First-principles data

LiLa2RuO6 (P21/c) by PBE0 (remark: not the ground state) -> computed widest gap near the Fermi level 3.043 eV, computed gap between filled and empty levels 3.043 eV, largest spin moment on one atom 1.839 μB; vs lab value: ordered moment = 2.2 μB (powder, for Ru, neutron diffraction)
monoclinic Si<sub>8</sub>CGe<sub>7</sub> (Cm), neutral Ge-on-Si antisite defect (site 2 of 6), 32 atoms/cell by HISS -> computed widest gap near the Fermi level 0.408 eV, computed gap between filled and empty levels 0.408 eV